DFT results

CuMg2NiO4 [P2/m]; r2SCAN+U; magnetization M: 0.00 μB/atom
Cs2O [Pnnm]; r2SCAN+rVV10; magnetization M: 0.00 μB/atom
B3ErO6 [P2_1]; DFT-PBE (remark: 4f moments left out); magnetization M: 0.00 μB/atom
Cl2CuNa [R-3m]; r2SCAN+rVV10; magnetization M: 0.00 μB/atom
sodium gadolinium sulfide (NaGdS2) [R-3m]; r2SCAN+rVV10; magnetization M: 0.00 μB/atom; vs lab value: saturation moment per atom 1.8 μB (powder, 0.5 K, SQUID magnetometry)
Ba2Ir2Na2O9 [C2/c]; DFT-r2SCAN; magnetization M: 0.00 μB/atom
KO3Re [Pm-3m]; DFT-PBE; magnetization M: 0.00 μB/atom
Eu2PdRh [P2_1/m]; DFT-r2SCAN (remark: the magnetic order is undecided); magnetization M: 3.41 μB/atom
OSeTi [P2_13]; r2SCAN+rVV10; magnetization M: 0.00 μB/atom
BeCoO2 [Pna2_1]; r2SCAN+U; magnetization M: 0.00 μB/atom
V4Mo3Cr2Sn [Cm]; DFT-PBE; magnetization M: 0.00 μB/atom
FePd2Sc3Y3 [P-62m]; DFT-PBE; magnetization M: 0.03 μB/atom